Calculated properties

La2S3 (space group Pnma, No. 62) by r²SCAN+rVV10 -> volume per atom 24.9 Å³/atom; vs measured: volume = 25.78 Å³/atom (diffraction)